Computed values

CaF2-type Ga2Pt; SevenNet-0 (machine-learned potential); atomic volume: 18.0 Å³/atom [expt.: volume 17.21 Å³/atom (diffraction)]